* tetragonal Ga$_4$Bi$_3$Sb (space group I4mm): DFT (PBE) polycrystalline longitudinal sound velocity 2.498 km s⁻¹, transverse elastic wave velocity in the polycrystal 1.210 km s⁻¹, Θ$_D$ (elastic) 134.7 K
* diamond (C): DFT (PBEsol) polycrystalline longitudinal sound velocity 18.03 km s⁻¹, transverse elastic wave velocity in the polycrystal 12.19 km s⁻¹, Θ$_D$ (elastic) 2226 K; vs lab value: longitudinal speed of sound 18000 m/s (diamond), transverse speed of sound 12.35 km/s (295 K, Voigt-Reuss-Hill average of measured elastic constants), Debye temperature 2200 K (diamond, approximate)
* tetragonal Lu$_2$VAsO$_8$ (space group I$\bar{4}$m2): r2SCAN meta-GGA polycrystalline longitudinal sound velocity 5.969 km s⁻¹, transverse elastic wave velocity in the polycrystal 3.093 km s⁻¹, Θ$_D$ (elastic) 442.2 K
* rhombohedral Al$_3$InSb$_3$As (space group R3m): MACE-MPA-0 (machine-learned potential) polycrystalline longitudinal sound velocity 4.306 km s⁻¹, transverse elastic wave velocity in the polycrystal 2.304 km s⁻¹, Θ$_D$ (elastic) 247.8 K
* Pt: PET-OMAD-S (machine-learned potential) polycrystalline longitudinal sound velocity 3.828 km s⁻¹, transverse elastic wave velocity in the polycrystal 1.355 km s⁻¹, Θ$_D$ (elastic) 185.9 K; vs lab value: longitudinal speed of sound 4.075 km/s (298 K), transverse speed of sound 1700 m/s, or 1.7 km/s (298 K, approximate typical value), Debye temperature 225 K
* orthorhombic AlGaNP (space group Pmn2$_1$): MACE-MPA-0 (machine-learned potential) polycrystalline longitudinal sound velocity 6.184 km s⁻¹, transverse elastic wave velocity in the polycrystal 3.380 km s⁻¹, Θ$_D$ (elastic) 449.2 K
* cubic VNiSi (space group F$\bar{4}$3m): MACE-MPA-0 (machine-learned potential) polycrystalline longitudinal sound velocity 6.693 km s⁻¹, transverse elastic wave velocity in the polycrystal 3.314 km s⁻¹, Θ$_D$ (elastic) 462.6 K
* Ga2B2Sb3P (space group Fmm2): PET-OMat-S (machine-learned potential) polycrystalline longitudinal sound velocity 4.883 km s⁻¹, transverse elastic wave velocity in the polycrystal 2.784 km s⁻¹, Θ$_D$ (elastic) 331.2 K
* cubic ordered Al$_{0.75}$In$_{0.25}$N (space group P$\bar{4}$3m): DFT (PBE) polycrystalline longitudinal sound velocity 8.271 km s⁻¹, transverse elastic wave velocity in the polycrystal 4.677 km s⁻¹, Θ$_D$ (elastic) 679.6 K
* β-SiC: GFN1-xTB (tight binding) polycrystalline longitudinal sound velocity 11.46 km s⁻¹, transverse elastic wave velocity in the polycrystal 6.818 km s⁻¹, Θ$_D$ (elastic) 1002 K; vs lab value: longitudinal speed of sound 11.2 km/s (cubic), Debye temperature 1200 K (3C, 300 K); SiC (P63mc): transverse speed of sound 7.62 km/s (ceramic, pressureless sintered Regular Hexoloy, residual porosity, density 3.152 g/cm3, ultrasonic)
* Si: PET-MAD-S 1.6 (machine-learned potential) polycrystalline longitudinal sound velocity 8.355 km s⁻¹, transverse elastic wave velocity in the polycrystal 4.922 km s⁻¹, Θ$_D$ (elastic) 596.5 K; vs lab value: longitudinal speed of sound 9.1 km/s, transverse speed of sound 5.3 km/s (cubic), Debye temperature 647 K
* monoclinic GaBAl$_2$N$_2$P$_2$ (space group Pm): PET-OMAD-S (machine-learned potential) polycrystalline longitudinal sound velocity 8.186 km s⁻¹, transverse elastic wave velocity in the polycrystal 4.574 km s⁻¹, Θ$_D$ (elastic) 641.4 K
* cubic SrTiO3 (space group Pm-3m): PBE+U polycrystalline longitudinal sound velocity 8.018 km s⁻¹, transverse elastic wave velocity in the polycrystal 4.774 km s⁻¹, Θ$_D$ (elastic) 679.1 K; vs lab value: longitudinal speed of sound 8.03 km/s (perovskite, isotropic aggregate value), transverse speed of sound 4.778 km/s (perovskite, cubic, 298 K, Hill average of single-crystal constants, ultrasonic pulse), Debye temperature 689.6 K (perovskite, cubic, 298 K, from elastic constants, Hill average of single-crystal constants, ultrasonic pulse)
* monoclinic Al$_2$InGa$_9$N$_{12}$ (space group Cm): SevenNet-0 (machine-learned potential) polycrystalline longitudinal sound velocity 7.222 km s⁻¹, transverse elastic wave velocity in the polycrystal 3.957 km s⁻¹, Θ$_D$ (elastic) 576.2 K
* cubic BaSnO3 (space group Pm-3m): r2SCAN meta-GGA polycrystalline longitudinal sound velocity 6.426 km s⁻¹, transverse elastic wave velocity in the polycrystal 3.790 km s⁻¹, Θ$_D$ (elastic) 517.0 K; vs lab value: longitudinal speed of sound 6373 m/s, or 6.373 km/s (cubic, ceramic, ultrasonic pulse-echo), transverse speed of sound 3814 m/s, or 3.814 km/s (cubic, ceramic, ultrasonic pulse-echo), Debye temperature 497 K (single crystal, calorimetric, flux-grown, undoped)
* rhombohedral In$_3$GaSbP$_3$ (space group R3m): DFT-LDA polycrystalline longitudinal sound velocity 4.592 km s⁻¹, transverse elastic wave velocity in the polycrystal 2.491 km s⁻¹, Θ$_D$ (elastic) 281.3 K
* cubic ordered SrTe$_{0.25}$Se$_{0.75}$ (space group Pm$\bar{3}$m): DFT (PBEsol) polycrystalline longitudinal sound velocity 4.070 km s⁻¹, transverse elastic wave velocity in the polycrystal 2.386 km s⁻¹, Θ$_D$ (elastic) 249.2 K
* cubic V$_4$Co$_4$SnSi$_3$ (space group P$\bar{4}$3m): DFT (PBE) polycrystalline longitudinal sound velocity 6.879 km s⁻¹, transverse elastic wave velocity in the polycrystal 3.781 km s⁻¹, Θ$_D$ (elastic) 520.6 K
* rock-salt PbTe (space group Fm$\bar{3}$m): PET-OMAD-S (machine-learned potential) polycrystalline longitudinal sound velocity 2.816 km s⁻¹, transverse elastic wave velocity in the polycrystal 1.543 km s⁻¹, Θ$_D$ (elastic) 159.0 K; vs lab value: longitudinal speed of sound 2900 m/s (NaCl type), transverse speed of sound 1.559 km/s, Debye temperature 125 K (cubic, single crystal)
* cubic Na$_3$SbSe$_4$ (space group I$\bar{4}$3m): DFT (PBE) polycrystalline longitudinal sound velocity 2.545 km s⁻¹
* monoclinic SnGe$_2$N$_4$ (space group P2$_1$/m): PET-MAD-S 1.6+D3(BJ) (machine-learned potential) polycrystalline longitudinal sound velocity 6.564 km s⁻¹, transverse elastic wave velocity in the polycrystal 3.193 km s⁻¹, Θ$_D$ (elastic) 447.1 K
* tetragonal K$_2$AlInTe$_4$ (space group I$\bar{4}$2m): PBEsol+D3(BJ) polycrystalline longitudinal sound velocity 3.115 km s⁻¹, transverse elastic wave velocity in the polycrystal 1.851 km s⁻¹, Θ$_D$ (elastic) 196.9 K
* AlGa2B3P6 (space group Cm): PET-MAD-S 1.6+D3(BJ) (machine-learned potential) polycrystalline longitudinal sound velocity 7.934 km s⁻¹, transverse elastic wave velocity in the polycrystal 4.833 km s⁻¹, Θ$_D$ (elastic) 636.6 K
* monoclinic Al$_4$PAsSb$_2$ (space group Cm): DFT (PBEsol) polycrystalline longitudinal sound velocity 5.377 km s⁻¹, transverse elastic wave velocity in the polycrystal 3.009 km s⁻¹, Θ$_D$ (elastic) 339.6 K